Simulation summary

Compound	Space group	System	experiment	Method	Remark	Result
ordered Hf0.5Zr1.5MoN3	P-3m1, No. 164	-	-	r2SCAN meta-GGA	doubtful: it includes the strain energy of another functional's geometry	formation energy per atom -1.17 eV per atom
Ag3Cu3In2	Pmm2, No. 25	ε = +2% along [100], all other strain components zero	-	TPSS	-	mean density of states in a window of roughly ±0.2 eV centred on E_F 0.302 states/eV per atom
PbBr2	-	sheet	-	RPBE	-	valence band maximum below the vacuum level 7.03 eV
MoSeTe	P-6m2, No. 187	-	-	r2SCAN+rVV10	-	electron effective mass m* 0.65 mₑ
W	Im-3m	-1% biaxial strain in the (001) plane	-	SCAN	-	mean density of states in a window of roughly ±0.2 eV centred on E_F 0.410 states/eV per atom; average electron speed at the Fermi level 8.887 10⁵ m/s
B7N4P3	R3m, No. 160	(0001) in-plane biaxial strain of +1.5%, no out-of-plane cell relaxation	-	GGA-PBEsol	-	mean density of states in a window of roughly ±0.4 eV centred on E_F 0.035 states/eV per atom; E_strain 5.796 meV atom⁻¹; mean in-plane stress σ_∥ (positive = tensile) 7.730 GPa
RbOH	P2_1/m, No. 11	-	-	PET-OMAD-S (machine-learned potential)	-	volume 16.5 Å3/atom
ordered PtSe0.5Te0.5	-	free-standing 2D crystal, using the Pt2STe cell parameters	-	GGA-PBEsol	-	mean density of states in a window of roughly ±0.2 eV centred on E_F 0.577 states/eV per atom
CdSn2SSe2	P3m1, No. 156	-	-	vdW-DF-cx	-	incompressibility 62 GPa
CoNi2Cu3	Pmmm	-2% uniaxial strain along [010]	-	MACE-MPA-0 (machine-learned potential)	-	volume 11.4 Å3/atom
Cu3NbSe2S2	Cmm2, No. 35	+1% (001) biaxial strain	-	GLLB-SC	-	electron effective mass m* 1.08 mₑ
MnPt2CoB2	Cm, No. 8	-	-	PET-OMat-S (machine-learned potential)	-	shear modulus (VRH average) 43.78 GPa; VRH-averaged elastic modulus E 120.1 GPa; Voigt-Reuss-Hill Poisson ratio ν_VRH 0.372; speed of sound (longitudinal, polycrystalline) 4.035 km/s; polycrystalline transverse sound velocity 1.823 km/s; Debye temperature Θ_D from the average sound velocity 274.8 K
CuAu-ordered InGaSb2	P-4m2	-1.5% biaxial strain in the (110) plane	-	GGA-PBE	-	volume 32.7 Å3/atom
BaSrTi2O6	Fm-3m	-3% biaxial strain in the (111) plane, other dimensions held	-	CHGNet 0.3.0 (machine-learned potential)	-	E_strain 29.95 meV atom⁻¹; mean in-plane stress σ_∥ (positive = tensile) -13.68 GPa
ordered Ba0.5Ca0.5Si2	P2/m, No. 10	-	-	GGA-PBE	-	shortest Si–X distance (X in the first shell) 2.395 Å; longest center-to-vertex distance in the Si coordination polyhedron 2.480 Å
rocksalt SnTe	-	-	volume = 31.45 Å³/atom (diffraction)	DFT-LDA	-	volume 30.5 Å3/atom
Sn3SeTe2	P-3m1, No. 164	-	-	GGA-PBEsol	-	C44 50.72 GPa; Voigt-Reuss-Hill Poisson ratio ν_VRH 0.244; speed of sound (longitudinal, polycrystalline) 3.733 km/s; polycrystalline transverse sound velocity 2.172 km/s; Debye temperature Θ_D from the average sound velocity 232.4 K
EuIn2As2	P6_3/mmc, No. 194	uniaxial strain ∥ [1-100]: +2%	-	PBE+D3(BJ)+U	doubtful	mean density of states in a window of roughly ±0.2 eV centred on E_F 0.011 states/eV per atom
cubic perovskite LaAlO3	-	-	volume = 11.08 Å³/atom (diffraction)	revPBE+D3(BJ)	-	volume 10.8 Å3/atom
Hf5CrN6	P4/mmm, No. 123	using the Hf5TiN6 cell parameters	-	GGA-PBEsol	-	mean density of states in a window of roughly ±0.4 eV centred on E_F 0.324 states/eV per atom; spin polarization near E_F 2.64 %; largest local spin magnetic moment μ_spin 2.554 μ_B
GaAlNSb	P3m1	-	-	GGA-PBEsol	-	crystal density 5.188 g/cc; average nearest-neighbour interatomic distance 2.118 Å; unit cell dimension a 3.602 Å; c lattice constant 6.622 Å; mean distance d_avg of the 4 nearest atoms from the Sb site 2.641 Å
TiMoNb3Ru5	Pm, No. 6	-	-	GGA-PBE	-	unit cell dimension a 6.905 Å; unit-cell edge length b 3.042 Å; c lattice constant 7.421 Å; crystal density 9.936 g/cc; average nearest-neighbour interatomic distance 2.630 Å; ∠(a, c) of the conventional cell 95.81 °
Ir	-	-	shear modulus = 210 GPa (fcc, 293 K), Young's modulus = 517 GPa (fcc, 293 K, static), C11 = 580 GPa (single crystal, 300 K), C12 = 242 GPa (single crystal, 300 K)	PW91	-	mean density of states in a window of roughly ±0.2 eV centred on E_F 0.948 states/eV per atom; average electron speed at the Fermi level 7.722 10⁵ m/s; shear modulus (VRH average) 218.8 GPa; VRH-averaged elastic modulus E 542.2 GPa; C11 580.1 GPa; C12 229.7 GPa
ordered Sb2S1.5Te1.5	-	free-standing 2D crystal, +2% equibiaxial in-plane strain	-	HSEsol	-	calculated band gap 1.16 eV